Calculated properties

Calculations on B1 HfN with DFT-PBE yield a mean atomic volume of 11.7 Å3/atom. Experiment gives it a volume of 11.53 Å³/atom (diffraction).
Calculations on HgBe3S2Se2 [Pmm2] (-1% biaxial strain in the (010) plane) with DFT-PBEsol yield a mean atomic volume of 17.8 Å3/atom.
With DFT-PBEsol, we obtain for SnGeSi5C5 [Cm] (+2% biaxial strain in the (001) plane) a mean atomic volume of 17.3 Å3/atom.
Calculations on ordered Cd$_{0.5}$Zn$_{0.5}$Se [P$\bar{4}$m2] with DFT (LDA) yield a mean atomic volume of 24.1 Å3/atom.
Calculations on NaTaS3 [R3c] with MACE-MPA-0+D3(BJ) (machine-learned potential) yield a mean atomic volume of 20.9 Å3/atom.
With EAM (force field), we obtain for TaW$_2$ [Fmmm] (ε_[001] = -1.2%, uniaxial) a mean atomic volume of 16.4 Å3/atom.
Calculations on ordered Hg$_{0.5}$Cd$_{0.5}$Te [F$\bar{4}$3m] with Stillinger-Weber (force field) yield a mean atomic volume of 33.9 Å3/atom.
Calculations on SrAl$_2$ZrO$_6$ [Imm2] (pressure: 1.5 GPa) with rigid-ion Morse (force field) yield a mean atomic volume of 10.4 Å3/atom.
With PW91, we obtain for ordered Si$_{0.5}$Ge$_{0.5}$ [P3m1] (ε_[0001] = +1.5%, uniaxial) a mean atomic volume of 22.4 Å3/atom.
Calculations on AlF3 [Pm-3m] with DFT-r2SCAN yield a mean atomic volume of 11.6 Å3/atom. Measurements on AlF3 (R-3c) find a volume of 10.92 Å³/atom (diffraction).
With PET-OMat-S (machine-learned potential), we obtain for RbFeTe2 [C2/c] (-1.5% biaxial strain in the (100) plane) a mean atomic volume of 35.5 Å3/atom.
Calculations on L12 NiPt3 [Pm-3m] with DFT-PBE (remark: not the ground state) yield a mean atomic volume of 14.6 Å3/atom.